Relaxed structures from a DFT study of Ru on Cd's site in CdTe (F-43m)

They can include metastable forms and reference structures, such as a clean host or a free molecule. Learned potentials proposed many of the starting structures, and made any amorphous part.

A periodic cell (Cd26RuTe27), relaxed in r2SCAN+rVV10 with forces of up to 0.10 eV/Å left:
54
Lattice="9.7754 0 -9.7754 0 9.7754 -9.7754 9.7754 9.7754 0" pbc="T T T"
Cd 13.02 12.967 -19.481
Te 18.145 18.159 -18.153
Te 14.682 14.703 -17.952
Te 11.44 11.161 -17.875
Cd 9.775 6.629 -16.362
Cd 9.838 12.973 -16.294
Cd 16.314 13.097 -16.308
Cd 13.055 16.306 -16.276
Te 8.157 11.39 -14.652
Te 14.667 11.493 -14.658
Te 17.956 14.702 -14.676
Te 14.664 17.976 -14.662
Te 11.426 8.11 -14.625
Te 11.384 14.702 -14.644
Cd 9.788 9.769 -13.019
Cd 6.521 13.041 -13.025
Cd 13.022 13.095 -13.007
Cd 16.275 16.302 -13.046
Te 11.368 4.777 -11.372
Te 8.148 8.126 -11.401
Te 14.621 8.102 -11.429
Te 17.886 11.127 -11.448
Te 4.894 11.391 -11.389
Te 11.405 11.409 -11.406
Te 8.149 14.675 -11.407
Te 14.651 14.7 -11.362
Te 11.177 18.157 -11.18
Ru 9.778 0.281 -9.775
Cd 9.773 6.495 -9.775
Cd 3.185 6.627 -9.767
Cd 16.366 6.624 -9.777
Cd 6.529 9.769 -9.761
Cd 13.02 9.764 -9.788
Cd 16.318 12.949 -9.838
Cd 9.774 13.049 -9.776
Te 8.177 4.777 -8.18
Te 11.399 8.121 -8.151
Te 14.652 11.385 -8.162
Te 4.921 8.112 -8.121
Te 8.144 11.41 -8.145
Te 11.398 14.673 -8.146
Cd 6.588 0.012 -6.583
Cd 6.553 6.43 -6.558
Cd 9.763 9.766 -6.53
Cd 13.031 13.04 -6.523
Cd 3.366 9.731 -6.403
Te 4.886 4.861 -4.889
Te 8.125 8.101 -4.932
Te 11.391 11.387 -4.9
Cd 6.406 9.709 -3.373
Cd 3.192 0.013 -3.189
Cd 3.217 6.428 -3.221
Cd 9.782 6.625 -3.19
Cd 9.714 12.955 -3.241

A periodic cell (Cd26RuTe27, net moment 2 μB), relaxed in r2SCAN+rVV10:
54
Lattice="9.7754 0 -9.7754 0 9.7754 -9.7754 9.7754 9.7754 0" pbc="T T T"
Cd 13.009 13.04 -19.513
Te 18.091 17.956 -18.077
Te 11.297 11.314 -18.018
Te 14.665 14.69 -17.92
Cd 6.609 9.776 -16.373
Cd 13.002 9.834 -16.317
Cd 9.81 13.045 -16.309
Cd 16.284 13.06 -16.286
Te 11.422 8.142 -14.671
Te 8.173 11.389 -14.677
Te 14.661 11.413 -14.664
Te 11.413 14.689 -14.66
Te 17.912 14.69 -14.666
Te 14.663 18.004 -14.662
Cd 9.747 3.273 -13.019
Cd 6.5 6.564 -13.046
Cd 9.792 9.768 -13.029
Cd 16.321 9.831 -13.009
Cd 6.501 12.994 -13.044
Cd 13.042 13.059 -13.036
Te 11.41 4.88 -11.41
Te 8.151 8.143 -11.397
Te 14.679 8.142 -11.421
Te 4.868 11.388 -11.375
Te 11.415 11.403 -11.412
Te 8.134 14.613 -11.418
Te 14.659 14.69 -11.404
Te 18.023 11.321 -11.318
Te 11.236 17.96 -11.246
Cd 6.541 3.263 -9.805
Cd 9.776 6.505 -9.774
Cd 6.52 9.769 -9.756
Cd 13.033 9.762 -9.791
Cd 9.777 13.023 -9.774
Cd 3.23 6.532 -9.748
Te 11.398 8.141 -8.151
Te 14.682 11.381 -8.175
Te 8.139 4.88 -8.14
Te 4.873 8.146 -8.128
Te 8.135 11.405 -8.135
Te 11.419 14.61 -8.132
Cd 0.03 6.524 -6.534
Cd 6.506 6.52 -6.507
Cd 13.055 6.564 -6.499
Cd 9.761 9.768 -6.519
Cd 13.054 12.989 -6.503
Te 4.887 4.855 -4.889
Te 8.129 8.142 -4.879
Te 11.378 11.387 -4.873
Cd 3.273 6.519 -3.264
Cd 3.173 0.002 -3.171
Cd 9.752 6.526 -3.237
Cd 6.549 6.53 -0.02
Ru 9.767 9.769 -0.005

A periodic cell (Cd26RuTe27, charge +2), relaxed in r2SCAN+rVV10:
54
Lattice="9.7754 0 -9.7754 0 9.7754 -9.7754 9.7754 9.7754 0" pbc="T T T"
Te 11.204 11.222 -18.124
Te 18.026 18.049 -18.047
Te 14.644 14.633 -17.935
Te 11.388 8.149 -14.663
Te 14.646 11.394 -14.679
Te 11.389 14.634 -14.68
Te 17.91 14.639 -14.67
Te 14.649 17.898 -14.676
Te 8.147 11.384 -14.65
Cd 9.773 9.774 -13.002
Cd 13.02 13.023 -13.043
Cd 16.292 16.29 -13.033
Te 11.389 4.896 -11.408
Te 8.134 8.129 -11.417
Te 14.644 8.149 -11.405
Te 4.905 11.385 -11.404
Te 11.401 11.4 -11.412
Te 14.655 14.64 -11.415
Te 8.155 14.654 -11.396
Te 11.282 18.049 -11.294
Te 18.085 11.237 -11.238
Cd 9.771 6.551 -9.778
Cd 6.55 9.774 -9.777
Cd 12.994 9.771 -9.782
Cd 9.769 13.006 -9.781
Ru 9.754 19.468 -9.795
Cd 6.504 3.267 -9.725
Cd 3.269 6.511 -9.737
Te 8.141 4.897 -8.16
Te 4.891 8.149 -8.161
Te 14.638 11.385 -8.164
Te 11.383 14.654 -8.166
Te 11.403 8.131 -8.145
Te 8.14 11.399 -8.149
Cd 9.766 9.769 -6.553
Cd 6.485 0.06 -6.495
Cd 3.251 3.276 -6.522
Cd 9.702 3.257 -6.526
Cd 0.033 6.511 -6.507
Cd 6.498 6.52 -6.505
Cd 13.016 6.502 -6.532
Cd 3.241 9.734 -6.534
Cd 6.509 13.022 -6.529
Te 4.879 4.876 -4.896
Te 8.145 8.148 -4.9
Te 11.387 11.384 -4.911
Cd 3.28 0.061 -3.288
Cd 0.049 3.266 -3.271
Cd 6.513 3.286 -3.265
Cd 3.266 6.519 -3.279
Cd 9.731 6.51 -3.281
Cd 6.505 9.743 -3.268
Cd 3.25 3.255 -0.074
Cd 6.492 6.508 -0.047

A periodic cell (Cd26RuTe27, charge -2, net moment 2 μB), relaxed in r2SCAN+rVV10:
54
Lattice="9.7754 0 -9.7754 0 9.7754 -9.7754 9.7754 9.7754 0" pbc="T T T"
Cd 12.994 12.981 -19.469
Cd 16.369 16.358 -19.467
Te 18.098 18.075 -18.113
Te 11.353 11.283 -17.967
Te 14.659 14.673 -17.932
Cd 19.465 16.368 -16.375
Cd 16.385 19.459 -16.38
Cd 13.023 9.823 -16.301
Cd 9.855 12.982 -16.325
Cd 16.276 13.073 -16.273
Cd 13.048 16.303 -16.278
Te 11.403 8.113 -14.684
Te 8.139 11.391 -14.685
Te 14.658 11.412 -14.668
Te 11.398 14.671 -14.666
Te 17.935 14.674 -14.659
Te 14.666 17.95 -14.661
Cd 9.793 9.78 -13.065
Cd 13.015 6.515 -13.01
Cd 16.297 9.829 -13.028
Cd 6.525 13.024 -13.022
Cd 19.464 12.968 -12.986
Cd 13.054 13.072 -13.047
Cd 16.284 16.302 -13.04
Cd 9.859 16.358 -12.963
Cd 12.944 19.459 -12.947
Te 11.396 4.834 -11.402
Te 8.151 8.149 -11.398
Te 14.683 8.115 -11.405
Te 4.859 11.39 -11.412
Te 11.415 11.404 -11.411
Te 8.143 14.669 -11.409
Te 14.668 14.673 -11.387
Te 17.982 11.247 -11.346
Te 11.215 18.072 -11.233
Cd 16.345 12.967 -9.86
Cd 12.949 16.366 -9.859
Ru 9.791 0.156 -9.765
Cd 9.778 6.494 -9.771
Cd 6.483 9.781 -9.76
Cd 13.072 9.78 -9.783
Cd 9.776 13.055 -9.774
Te 8.148 4.834 -8.152
Te 4.864 8.114 -8.147
Te 11.4 8.149 -8.149
Te 8.136 11.404 -8.136
Te 14.689 11.395 -8.137
Te 11.407 14.67 -8.141
Cd 6.537 6.516 -6.536
Cd 9.762 9.779 -6.48
Cd 13.031 13.031 -6.519
Te 4.889 4.882 -4.885
Te 8.142 8.116 -4.868
Te 11.411 11.395 -4.865

A periodic cell (Cd26RuTe27, charge -4), relaxed in r2SCAN+rVV10:
54
Lattice="9.7754 0 -9.7754 0 9.7754 -9.7754 9.7754 9.7754 0" pbc="T T T"
Cd 12.901 12.905 -19.389
Cd 16.341 16.358 -19.42
Te 11.132 11.124 -18.187
Te 14.632 14.624 -17.955
Te 17.977 18.101 -18.017
Cd 12.923 9.96 -16.409
Cd 9.934 12.91 -16.421
Cd 19.4 16.374 -16.376
Cd 16.258 13.075 -16.256
Cd 13.017 16.232 -16.309
Cd 16.279 19.473 -16.292
Te 11.392 8.149 -14.729
Te 8.123 11.42 -14.696
Te 14.651 11.384 -14.676
Te 11.368 14.63 -14.693
Te 14.656 17.814 -14.657
Te 17.95 14.64 -14.646
Cd 9.775 9.788 -13.091
Cd 13.067 13.075 -13.075
Cd 12.99 6.561 -13.02
Cd 6.534 13.062 -13.017
Cd 16.314 16.238 -13.016
Cd 9.901 16.359 -12.981
Cd 13.023 19.476 -13.034
Cd 16.369 9.935 -12.95
Cd 19.384 12.906 -12.923
Te 11.408 4.822 -11.427
Te 8.158 8.147 -11.395
Te 14.696 8.14 -11.411
Te 4.857 11.421 -11.424
Te 11.404 11.41 -11.415
Te 14.677 14.641 -11.383
Te 8.142 14.728 -11.403
Te 11.296 18.104 -11.339
Te 18.145 11.126 -11.177
Cd 16.402 12.913 -9.944
Cd 12.952 16.378 -9.932
Cd 9.775 6.439 -9.777
Cd 6.466 9.79 -9.775
Cd 13.079 9.785 -9.781
Cd 9.774 13.094 -9.78
Ru 9.749 19.34 -9.789
Te 4.826 8.148 -8.162
Te 11.391 8.139 -8.159
Te 11.394 14.737 -8.164
Te 8.123 4.826 -8.144
Te 8.142 11.41 -8.146
Te 14.681 11.421 -8.139
Cd 6.533 6.564 -6.557
Cd 13.004 13.066 -6.553
Cd 9.772 9.785 -6.468
Te 4.88 4.912 -4.897
Te 11.416 11.424 -4.872
Te 8.138 8.145 -4.849

A periodic cell (Cd26RuTe27, charge -3, net moment 1 μB), relaxed in r2SCAN+rVV10:
54
Lattice="9.7754 0 -9.7754 0 9.7754 -9.7754 9.7754 9.7754 0" pbc="T T T"
Cd 12.969 12.979 -19.43
Cd 16.377 16.347 -19.434
Te 18.111 18.073 -18.113
Te 11.277 11.255 -18.044
Te 14.654 14.667 -17.921
Cd 9.896 12.979 -16.351
Cd 19.434 16.346 -16.378
Cd 16.395 19.458 -16.39
Cd 12.982 9.877 -16.339
Cd 16.267 13.065 -16.264
Cd 13.058 16.3 -16.27
Te 11.396 8.115 -14.708
Te 8.148 11.4 -14.695
Te 14.662 11.4 -14.664
Te 11.408 14.668 -14.673
Te 17.917 14.672 -14.653
Te 14.666 17.97 -14.659
Cd 9.794 9.775 -13.075
Cd 13.063 13.066 -13.058
Cd 13.014 6.544 -13.008
Cd 16.342 9.878 -12.985
Cd 6.527 13.022 -13.02
Cd 19.428 12.974 -12.975
Cd 9.892 16.345 -12.952
Cd 16.277 16.302 -13.046
Cd 12.931 19.458 -12.936
Te 11.404 4.832 -11.413
Te 8.154 8.148 -11.396
Te 14.709 8.122 -11.397
Te 4.85 11.4 -11.404
Te 11.412 11.404 -11.411
Te 8.141 14.677 -11.409
Te 14.673 14.67 -11.403
Te 18.049 11.248 -11.283
Te 11.208 18.074 -11.218
Cd 16.356 12.971 -9.897
Cd 12.946 16.349 -9.892
Ru 9.776 0.081 -9.772
Cd 9.778 6.469 -9.771
Cd 6.474 9.777 -9.758
Cd 13.077 9.775 -9.786
Cd 9.779 13.072 -9.772
Te 4.84 8.118 -8.153
Te 8.138 4.832 -8.144
Te 11.4 8.144 -8.149
Te 8.139 11.404 -8.139
Te 14.698 11.4 -8.146
Te 11.414 14.676 -8.138
Cd 6.54 6.544 -6.537
Cd 9.762 9.775 -6.473
Cd 13.031 13.025 -6.52
Te 4.889 4.889 -4.885
Te 11.403 11.402 -4.856
Te 8.152 8.121 -4.843

A periodic cell (Cd26RuTe27, charge -1, net moment 3 μB), relaxed in r2SCAN+rVV10:
54
Lattice="9.7754 0 -9.7754 0 9.7754 -9.7754 9.7754 9.7754 0" pbc="T T T"
Cd 12.985 12.988 -19.508
Cd 16.317 16.331 -19.502
Te 11.303 11.292 -18.027
Te 17.992 17.989 -17.994
Te 14.646 14.649 -17.933
Cd 12.995 9.84 -16.332
Cd 9.821 12.987 -16.344
Cd 16.281 13.064 -16.275
Cd 19.506 16.335 -16.317
Cd 16.325 19.526 -16.318
Te 11.409 8.143 -14.679
Te 8.146 11.405 -14.667
Te 14.66 11.399 -14.666
Te 11.393 14.65 -14.68
Te 14.664 17.919 -14.662
Te 17.934 14.653 -14.648
Cd 6.521 6.52 -13.03
Cd 13.033 6.534 -13.032
Cd 9.787 9.785 -13.045
Cd 16.327 9.839 -12.995
Cd 19.512 12.991 -12.982
Cd 6.531 13.05 -13.022
Cd 13.049 13.064 -13.047
Cd 9.825 16.331 -13.008
Cd 13.008 19.525 -13.001
Te 11.41 4.873 -11.41
Te 8.151 8.148 -11.4
Te 14.676 8.142 -11.409
Te 4.885 11.405 -11.407
Te 11.411 11.411 -11.41
Te 8.149 14.68 -11.402
Te 14.678 14.652 -11.392
Te 18.014 11.3 -11.308
Te 11.332 17.989 -11.333
Cd 9.777 6.504 -9.772
Cd 6.505 9.784 -9.765
Cd 13.048 9.784 -9.78
Cd 16.341 12.992 -9.81
Cd 9.777 13.05 -9.774
Cd 13.011 16.334 -9.819
Ru 9.769 19.502 -9.781
Te 8.14 4.872 -8.139
Te 4.874 8.142 -8.14
Te 11.4 8.148 -8.148
Te 8.14 11.411 -8.139
Te 14.665 11.404 -8.14
Te 11.401 14.68 -8.149
Cd 6.521 6.534 -6.513
Cd 13.036 6.519 -6.515
Cd 9.768 9.785 -6.5
Cd 13.021 13.05 -6.524
Te 4.887 4.885 -4.887
Te 8.141 8.143 -4.87
Te 11.407 11.403 -4.88

A periodic cell (Cd26RuTe27, charge +1, net moment 1 μB), relaxed in r2SCAN+rVV10:
54
Lattice="9.7754 0 -9.7754 0 9.7754 -9.7754 9.7754 9.7754 0" pbc="T T T"
Te 18.068 18.085 -18.074
Te 11.34 11.201 -17.967
Te 14.667 14.681 -17.93
Cd 9.799 6.574 -16.302
Cd 9.793 13.004 -16.275
Cd 16.304 13.068 -16.299
Te 14.66 11.456 -14.656
Te 17.932 14.678 -14.662
Te 14.661 17.948 -14.653
Te 11.421 8.13 -14.628
Te 8.165 11.387 -14.635
Te 11.396 14.684 -14.648
Cd 6.511 6.53 -13.026
Cd 9.789 9.763 -12.996
Cd 6.523 13.046 -13.017
Cd 13.023 13.07 -13.012
Te 11.384 4.812 -11.382
Te 8.153 8.121 -11.391
Te 14.627 8.126 -11.423
Te 4.907 11.386 -11.377
Te 11.404 11.412 -11.403
Te 8.151 14.675 -11.395
Te 14.654 14.68 -11.377
Te 17.972 11.184 -11.346
Te 11.243 18.082 -11.25
Ru 9.771 0.064 -9.772
Cd 9.774 6.493 -9.772
Cd 16.307 6.572 -9.798
Cd 6.548 9.762 -9.755
Cd 12.998 9.758 -9.789
Cd 9.773 13.039 -9.773
Cd 16.294 12.991 -9.778
Cd 3.235 6.576 -9.736
Cd 3.258 12.995 -9.749
Te 8.163 4.816 -8.158
Te 11.391 8.118 -8.152
Te 14.634 11.381 -8.165
Te 4.914 8.133 -8.121
Te 8.142 11.413 -8.143
Te 11.391 14.672 -8.148
Cd 6.533 0.058 -6.526
Cd 6.527 6.455 -6.53
Cd 13.038 6.537 -6.508
Cd 3.308 9.748 -6.456
Cd 9.755 9.759 -6.547
Cd 13.023 13.044 -6.52
Te 4.885 4.854 -4.886
Te 8.121 8.126 -4.918
Te 11.378 11.382 -4.91
Cd 6.458 9.737 -3.313
Cd 9.761 12.99 -3.253
Cd 3.238 0.059 -3.234
Cd 3.24 6.451 -3.241
Cd 9.747 6.574 -3.239

A periodic cell (Cd26RuTe27, charge +1, net moment 3 μB), relaxed in r2SCAN+rVV10:
54
Lattice="9.7754 0 -9.7754 0 9.7754 -9.7754 9.7754 9.7754 0" pbc="T T T"
Te 18.083 17.945 -18.054
Te 11.282 11.314 -18.013
Te 14.664 14.685 -17.912
Cd 6.593 9.79 -16.346
Cd 12.994 9.806 -16.296
Cd 16.275 13.035 -16.292
Te 8.184 11.377 -14.667
Te 14.655 11.401 -14.661
Te 17.884 14.685 -14.669
Te 14.661 17.992 -14.658
Te 11.42 8.131 -14.649
Te 11.437 14.687 -14.645
Cd 9.785 3.321 -13.054
Cd 6.495 6.568 -13.032
Cd 9.794 9.758 -13.009
Cd 16.32 9.809 -13.021
Cd 6.496 12.98 -13.047
Cd 13.044 13.033 -13.02
Te 11.4 4.902 -11.401
Te 8.136 8.148 -11.394
Te 14.691 8.144 -11.407
Te 4.854 11.381 -11.369
Te 11.416 11.39 -11.405
Te 8.137 14.59 -11.417
Te 14.655 14.682 -11.404
Te 18.027 11.326 -11.314
Te 11.248 17.951 -11.259
Cd 6.527 3.294 -9.767
Cd 13.017 3.294 -9.764
Cd 9.772 6.539 -9.77
Cd 6.508 9.765 -9.752
Cd 13.033 9.76 -9.786
Ru 19.54 9.772 -9.778
Cd 9.771 12.996 -9.772
Cd 6.545 16.275 -9.813
Cd 3.232 6.498 -9.722
Te 14.689 11.375 -8.174
Te 8.147 4.899 -8.139
Te 4.855 8.143 -8.13
Te 11.404 8.146 -8.145
Te 8.125 11.393 -8.136
Te 11.406 14.587 -8.128
Cd 9.767 3.319 -6.482
Cd 0.061 6.485 -6.493
Cd 6.482 6.516 -6.501
Cd 13.053 6.569 -6.505
Cd 9.749 9.759 -6.53
Cd 13.05 12.976 -6.495
Te 4.885 4.841 -4.886
Te 8.124 8.134 -4.886
Te 11.359 11.376 -4.876
Cd 3.297 6.515 -3.259
Cd 9.716 6.491 -3.263
Cd 3.183 0.018 -3.195

A periodic cell (Cd63RuTe64, net moment 2 μB), relaxed in r2SCAN+rVV10:
128
Lattice="-13.0339 0 13.0339 0 13.0339 13.0339 -13.0339 13.0339 0" pbc="T T T"
Cd -9.816 9.793 0.025
Cd -13.002 9.783 3.232
Cd -9.753 6.482 3.277
Cd -3.264 6.513 3.26
Cd -6.526 9.777 3.26
Te -4.885 4.872 4.885
Te -8.141 8.136 4.893
Te -11.391 11.407 4.882
Te -14.637 14.655 4.863
Cd -13.034 6.522 6.509
Cd -6.515 6.499 6.516
Cd -16.29 9.793 6.501
Cd -9.768 9.775 6.515
Cd -3.264 9.774 6.518
Cd -13.023 13.03 6.512
Cd -16.286 16.266 6.5
Cd -13.032 19.556 6.524
Te -8.147 4.873 8.148
Te -11.4 8.143 8.143
Te -4.89 8.136 8.142
Te -14.657 11.407 8.144
Te -8.139 11.405 8.144
Te -17.925 14.652 8.145
Te -11.397 14.662 8.143
Te -14.662 17.903 8.132
Cd -16.302 6.537 9.769
Cd -9.769 6.514 9.774
Cd -3.277 6.483 9.757
Cd -19.57 9.793 9.779
Cd -13.031 9.773 9.773
Cd -6.507 9.777 9.772
Cd -0.029 9.782 9.8
Cd -16.292 13.029 9.777
Cd -9.77 13.031 9.774
Cd -19.571 16.264 9.783
Cd -13.032 16.285 9.772
Cd -9.779 19.56 9.781
Te -11.405 4.889 11.406
Te -8.137 8.146 11.402
Te -14.664 8.15 11.405
Te -17.926 11.408 11.411
Te -11.401 11.401 11.402
Te -4.871 11.409 11.392
Te -21.211 14.655 11.432
Te -14.662 14.658 11.405
Te -8.139 14.662 11.4
Te -17.937 17.902 11.406
Te -11.399 17.912 11.401
Te -14.675 21.134 11.391
Ru -13.033 0.03 13.029
Cd -13.035 6.517 13.034
Cd -16.297 9.774 13.037
Cd -9.771 9.773 13.032
Cd -3.215 9.793 13.009
Cd -19.559 13.029 13.045
Cd -13.033 13.027 13.034
Cd -6.507 13.028 13.023
Cd -16.296 16.285 13.035
Cd -9.771 16.285 13.033
Cd -13.032 19.535 13.034
Cd -19.543 19.556 13.037
Cd -6.524 19.557 13.031
Cd -22.85 16.283 13.07
Te -14.465 24.491 14.489
Te -24.544 14.577 14.587
Te -4.855 14.652 14.637
Te -17.896 21.206 14.649
Te -14.665 4.889 14.662
Te -17.929 8.146 14.667
Te -11.404 8.149 14.663
Te -21.196 11.41 14.676
Te -14.666 11.401 14.666
Te -8.141 11.407 14.656
Te -17.928 14.663 14.67
Te -11.403 14.657 14.663
Te -21.186 17.925 14.666
Te -14.667 17.912 14.667
Te -8.129 17.901 14.662
Te -11.389 21.134 14.678
Cd -16.183 26.054 16.19
Cd -13.004 3.264 16.269
Cd -9.765 6.537 16.301
Cd -13.036 9.772 16.295
Cd -6.497 9.794 16.29
Cd -16.296 13.031 16.295
Cd -9.775 13.028 16.292
Cd -22.842 13.077 16.267
Cd -19.551 16.301 16.297
Cd -13.034 16.284 16.295
Cd -6.493 16.262 16.283
Cd -16.287 19.559 16.287
Te -14.667 8.142 17.924
Te -17.928 11.404 17.924
Te -11.41 11.407 17.924
Te -21.185 14.669 17.917
Te -14.669 14.662 17.926
Te -8.141 14.652 17.922
Te -24.43 17.932 17.921
Te -17.922 17.936 17.921
Te -11.404 17.902 17.935
Te -21.173 21.21 17.926
Te -14.653 21.201 17.903
Te -17.87 24.478 17.873
Cd -19.551 13.042 19.55
Cd -16.297 16.3 19.549
Cd -9.776 9.795 19.568
Cd -13.043 13.029 19.557
Cd -22.804 16.301 19.553
Cd -9.778 16.266 19.567
Cd -19.551 19.568 19.552
Cd -19.55 26.05 19.551
Te -14.677 11.406 21.184
Te -17.919 14.668 21.182
Te -11.428 14.656 21.204
Te -21.179 17.936 21.181
Te -14.671 17.931 21.182
Te -24.447 21.199 21.197
Te -17.927 21.21 21.176
Te -21.229 24.479 21.23
Cd -16.261 13.076 22.832
Cd -19.55 16.301 22.806
Cd -13.064 16.295 22.833
Cd -22.916 26.055 22.912
Te -17.917 17.927 24.436
Te -14.567 14.578 24.518
Te -21.203 21.205 24.452
Te -24.63 24.482 24.61
Cd -16.255 16.285 26.032

A periodic cell (Cd63RuTe64, charge +2), relaxed in r2SCAN+rVV10:
128
Lattice="-13.0339 0 13.0339 0 13.0339 13.0339 -13.0339 13.0339 0" pbc="T T T"
Cd -9.773 9.78 0.043
Cd -3.253 3.257 0.054
Cd -9.785 12.989 3.247
Cd -3.263 0.051 3.265
Cd -6.53 3.277 3.271
Cd -0.056 3.254 3.251
Cd -9.767 6.515 3.267
Cd -3.272 6.536 3.274
Cd -12.992 9.78 3.26
Cd -6.505 9.773 3.269
Te -4.885 4.89 4.891
Te -8.147 8.155 4.888
Te -11.415 11.417 4.897
Te -14.654 14.654 4.904
Cd -6.516 0.003 6.518
Cd -9.764 3.276 6.505
Cd -3.265 3.275 6.533
Cd -13.037 6.516 6.521
Cd -6.515 6.525 6.519
Cd -16.288 9.778 6.528
Cd -9.766 9.773 6.527
Cd -3.267 9.773 6.51
Cd -9.78 16.288 6.519
Cd -13.03 13.035 6.558
Te -8.143 4.889 8.149
Te -11.414 8.15 8.145
Te -8.146 11.418 8.146
Te -17.917 14.656 8.149
Te -4.882 8.153 8.152
Te -14.665 11.402 8.154
Te -11.399 14.669 8.155
Te -14.652 17.926 8.15
Cd -9.769 0.052 9.772
Cd -12.982 3.257 9.78
Cd -6.499 3.275 9.767
Cd -16.287 6.521 9.781
Cd -9.762 6.535 9.762
Cd -3.262 6.515 9.771
Cd -19.54 9.779 9.78
Cd -13.029 9.784 9.783
Cd -6.526 9.773 9.766
Cd -0.043 9.78 9.775
Cd -16.282 13.04 9.785
Cd -9.781 13.032 9.784
Cd -3.254 12.991 9.781
Cd -13.034 16.289 9.783
Cd -6.523 16.291 9.778
Cd -9.777 19.544 9.777
Te -11.414 4.907 11.412
Te -14.667 8.154 11.4
Te -8.144 8.151 11.413
Te -17.912 11.402 11.402
Te -11.405 11.407 11.409
Te -4.9 11.419 11.415
Te -21.162 14.654 11.413
Te -14.657 14.664 11.409
Te -8.153 14.67 11.401
Te -17.916 17.926 11.415
Te -11.399 17.918 11.402
Te -14.65 21.177 11.418
Cd -9.781 3.255 12.977
Cd -19.547 6.516 13.031
Cd -6.521 6.515 13.036
Cd -13.034 6.561 13.034
Cd -16.284 9.784 13.039
Cd -9.781 9.782 13.032
Cd -3.261 9.78 12.99
Cd -19.508 13.035 13.037
Cd -13.033 13.034 13.035
Cd -6.557 13.038 13.034
Ru -0.002 13.032 13.033
Cd -16.283 16.289 13.032
Cd -9.781 16.288 13.039
Cd -13.032 19.516 13.036
Te -24.598 14.503 14.502
Te -14.509 24.595 14.508
Te -14.656 4.909 14.655
Te -17.922 8.15 14.654
Te -11.399 8.153 14.669
Te -21.167 11.417 14.653
Te -14.658 11.407 14.663
Te -8.153 11.403 14.666
Te -17.911 14.668 14.668
Te -11.406 14.661 14.661
Te -4.901 14.656 14.658
Te -21.211 17.89 14.657
Te -14.665 17.918 14.669
Te -8.148 17.925 14.655
Te -17.9 21.203 14.662
Te -11.415 21.177 14.653
Cd -9.78 6.518 16.287
Cd -13.036 9.782 16.288
Cd -6.528 9.778 16.288
Cd -16.284 13.032 16.287
Cd -9.782 13.038 16.286
Cd -19.547 16.288 16.287
Cd -13.029 16.287 16.286
Cd -16.291 19.544 16.291
Te -14.654 8.151 17.925
Te -17.92 11.418 17.924
Te -11.401 11.403 17.916
Te -21.211 14.66 17.89
Te -14.667 14.67 17.916
Te -8.148 14.657 17.921
Te -24.444 17.89 17.89
Te -17.927 17.921 17.922
Te -11.414 17.925 17.92
Te -21.182 21.174 17.921
Te -14.662 21.203 17.9
Te -17.899 24.436 17.899
Cd -13.03 6.515 19.547
Cd -9.779 9.779 19.541
Cd -19.552 13.044 19.549
Cd -13.034 13.037 19.512
Cd -16.291 16.292 19.545
Cd -19.553 19.55 19.551
Te -14.652 11.419 21.171
Te -17.894 14.663 21.208
Te -11.411 14.656 21.169
Te -21.18 17.919 21.175
Te -14.66 17.892 21.209
Te -24.44 21.204 21.202
Te -17.922 21.172 21.18
Te -21.203 24.438 21.203
Te -17.892 17.892 24.442
Te -21.202 21.203 24.44
Te -14.505 14.503 24.596
Te -24.594 24.597 24.595
